First-principles data

| crystal | space group | theory | remark | average volume per atom [Å³ per atom] | lab value |
|---|---|---|---|---|---|
| triclinic In₄Al₄As₅PSb₂ | P1, #1 | HSE06 | - | 26.6 | - |
| trigonal RbGaPH | P3m1, #156 | PBEsol | - | 20.9 | - |
| orthorhombic intermetallic BaEuCu₂Ga₄ | Amm2, #38 | r²SCAN | - | 21.5 | - |
| double hexagonal close-packed iron monohydride | - | r²SCAN | - | 6.8 | - |
| BiInS3 | Cm | rev-vdW-DF2 | - | 24.3 | - |
| BeZn3Se4 | P-43m | HSE06 | - | 21.5 | - |
| Cu2AlS3 | Cm | r²SCAN | - | 18.1 | - |
| monoclinic intermetallic La₂Pt₂Sn | P2/m, #10 | PBEsol | - | 24.4 | - |
| orthorhombic potassium thallium copper chloride (KTlCu₂Cl₄) | I222, #23 | PET-OMat-S (machine-learned potential) | - | 28.7 | - |
| TiVZn4 | P4/mmm | PET-OMat-S (machine-learned potential) | - | 14.5 | - |
| trigonal Sr₃SeS₂ | P-3m1, #164 | PET-OMAD-S (machine-learned potential) | - | 27.6 | - |
| tetragonal intermetallic Ta₂W | I4/mmm, #139 | EAM (force field) | - | 17.2 | - |
| monoclinic AgHg₂InSeS₃ | Cm, #8 | PBEsol | - | 25.5 | - |
| monoclinic KV₂Br₂Cl₄ | C2, #5 | PBEsol | - | 26.9 | - |
| tetragonal Ca₄Au₆In₂Al₇Ga | I-42m, #121 | PBEsol | - | 20.4 | - |
| Ti3FeIr2 | P4/mmm | r²SCAN | - | 14.2 | - |
| orthorhombic intermetallic Re₆Fe₆AlGa₃ | Fmm2, #42 | PET-OMat-S (machine-learned potential) | - | 13.6 | - |
| CaNi2Ga2 | P4/nmm | WC | - | 16.3 | - |
| Y2CoAl4Ge2 | I4/mmm | r²SCAN | - | 18.2 | - |
| tetragonal K₃OBr | P4/mbm, #127 | r²SCAN+D4 | - | 27.7 | - |
| tetragonal cesium rubidium technetium oxide (Cs₂RbTcO₄) | I-42m, #121 | SG4 | - | 23.5 | - |
| orthorhombic Y₂Co₃RhB₄C₂ | C222, #21 | r²SCAN | - | 11.0 | - |
| monoclinic platinum silver palladium germanide (Pt₈AgPd₃Ge₄) | Cm, #8 | PET-OMAD-S (machine-learned potential) | - | 15.1 | - |
| monoclinic scandium gallium indium nitride (ScGaIn₂N₄) | Pm, #6 | PBEsol | - | 14.0 | - |
| ZrTaNb9 | Cm | PBEsol | - | 17.8 | - |
| tetragonal lanthanum palladium antimonide (LaPdSb₂) | P4/nmm, #129 | PET-MAD-S 1.6 (machine-learned potential) | - | 25.7 | - |
| monoclinic Sr₂GaSiN | P2₁/m, #11 | SOGGA11 | - | 24.5 | - |
| orthorhombic copper silicide (Cu₇Si) | Immm, #71 | PET-MAD-S 1.6 (machine-learned potential) | - | 11.5 | - |
| monoclinic intermetallic Ti₃Ni₃PtBi₄ | Cm, #8 | SevenNet-0+D3(BJ) (machine-learned potential) | - | 20.0 | - |
| tetragonal intermetallic Y₂Co₂In | P4/mbm, #127 | HISS | doubtful: it relaxed to a cell whose proportions differ from the given one's by over 8% | 21.9 | - |
| monoclinic Ag₂TeS₃ | Cc, #9 | SevenNet-0 (machine-learned potential) | - | 24.6 | volume 22.90 Å³/atom (diffraction) |
| NbSn2 | I4/mmm | r²SCAN | - | 20.7 | NbSn2 (Fddd): volume 22.19 Å³/atom (diffraction) |